With HSE06+D3, we obtain for K2Ce(PO4)2 (I41/amd) a calculated band gap of 3.42 eV. Measurements on K2Ce(PO4)2 (P21/c) find a band gap of 2.46 eV (optical absorption).

Calculations on MnBaF4 (Cmc21) with hybrid DFT (HSE06) yield a formation energy of -3.48 eV/atom.

Calculations on YAu2 (I4/mmm) with vdW-DF2 yield a lattice constant a of 3.885 Å and a lattice constant c of 9.332 Å. As measured, it has a = 3.691, c = 8.959 Å (MoSi2 type).

With r2SCAN+rVV10, we obtain for Ba3Tb2P4S16 (Pbcn) (remark: 4f levels left out) a calculated band gap of 2.67 eV.

With r2SCAN-L, we obtain for bromargyrite (AgBr) a lattice constant a of 5.817 Å. In experiments on AgBr (Fm-3m), a = 5.755 Å (rock salt, 298 K).

Calculations on perovskite OsNaO3 with AM05 yield a lattice constant a of 5.374 Å, a lattice constant b of 7.560 Å and a lattice constant c of 5.326 Å. Experiment gives it a = 5.383, b = 7.576, c = 5.324 Å (powder, X-ray diffraction at ambient conditions, on the paper's own axes).

Calculations on langasite-type TaGa3Sr3Si2O14 with B3LYP yield a static dielectric constant of 13.4. Experiment gives it a static permittivity of 11.8 (langasite type, single crystal, along a, 298 K).

Calculations on Rb4GeP4S12 (C2/c) with optB88-vdW yield a formation energy of -0.74 eV/atom.

Calculations on double hexagonal close-packed La with AM05 yield a lattice constant a of 3.681 Å and a lattice constant c of 11.776 Å. As measured, it has a = 3.774, c = 12.17 Å (hexagonal).

Calculations on CsPbI2Br (Pnma) with revPBE yield a formation energy of -1.14 eV/atom.

With r2SCAN+D3, we obtain for Nowotny chimney-ladder Mn15Si26 a spin moment of Mn of 0.40 μB.

With vdW-DF-cx, we obtain for β-GaLiO2 a volume of 10.9 Å³/atom. Experimentally, GaLiO2 (Pna21) has a volume of 10.75 Å³/atom (diffraction).

Calculations on SnNb2O6 (C2/c) with BEEF-vdW yield a calculated least direct gap of 2.16 eV.

With OFR2, we obtain for full-Heusler MnCo2Si a formation energy of -0.49 eV/atom. Measurements on it find a formation enthalpy of -169.6 kJ/mol (powder, 298 K, high-temperature direct synthesis calorimetry).

Calculations on CeSi (Pnma) with r2SCAN+rVV10 yield a cohesive energy of 5.31 eV per atom.

With HSE06+D3, we obtain for trirutile CoSb2O6 (remark: D3 may have made this false) a calculated least direct gap of 2.10 eV. When CoSb2O6 (P42/mnm) is measured, the optical gap is 1.82 eV (powder, UV-visible spectroscopy).

Calculations on KSb (P21/c) with MS2 yield a formation energy of -0.45 eV/atom. Experimentally, it has a formation enthalpy of -83 kJ/mol (298 K, thermochemical tables).

Calculations on CoRbF3 (Pm-3m) with DFT (r2SCAN) (remark: with PBEsol+U's ε∞) yield a highest phonon at Γ with LO-TO splitting of 466 cm⁻¹.

Calculations on delta-AuSn (P63/mmc) (on the r2SCAN structure) with RPA (remark: from white Sn) yield a formation energy of -0.15 eV/atom. As measured, it has a formation enthalpy of -30.5 kJ/mol (at 273 K, by metal solution calorimetry).

With revPBE, we obtain for beta-RuP4 a volume of 16.0 Å³/atom. In experiments on it, the volume is 15.44 Å³/atom (diffraction).

Calculations on GdFeO3-type ZrBaS3 with revPBE yield an electronic permittivity of 9.18.

Calculations on B2 AlNi with RPBE yield a bulk modulus of 151 GPa. Measurements on AlNi (Pm-3m) find a bulk modulus of 158 GPa.

Calculations on L12 Pd3La (Pm-3m) with BEEF-vdW yield a formation energy of -0.83 eV/atom.

Calculations on zero-dimensional perovskite PbCs4Br6 (R-3c) with B3LYP (remark: without LO-TO splitting) yield a highest zone-center phonon frequency of 115 cm-1. In the lab, PbCs4Br6 (R-3c) shows a highest zone-centre phonon of 126 cm⁻¹ (film, Raman spectroscopy).

With OFR2, we obtain for A15 AuNb3 a lattice constant a of 5.197 Å. When AuNb3 (Pm-3n) is measured, a = 5.21 Å (A15).

Calculations on ZnCr2O4 (Fd-3m) with PBE0 yield an electronic permittivity of 4.34.

Calculations on beta-Pt3Nb with OFR2 yield a volume of 15.5 Å³/atom. As measured, it has a volume of 15.35 Å³/atom (diffraction).

With DFT-PBE, we obtain for Ga4BaSe7 (Pc) a lattice constant a of 7.763 Å, a lattice constant b of 6.659 Å and a lattice constant c of 15.067 Å. Measurements on it find a = 7.625, b = 6.511, c = 14.702 Å (X-ray diffraction, on the paper's own axes).

Calculations on AlNb4C3 MAX phase with PBE+D3 yield an elastic constant C33 of 365 GPa, an elastic constant C44 of 177 GPa and an elastic constant C66 of 158 GPa.

Calculations on La3Si2 (P4/mbm) with LAK yield a formation energy of -0.61 eV/atom.

With r2SCAN+D4, we obtain for L12 LuPt3 (Pm-3m) a formation energy of -1.12 eV/atom.

With r2SCAN0, we obtain for RbCuZrSe3 (Cmcm) a volume of 25.4 Å³/atom.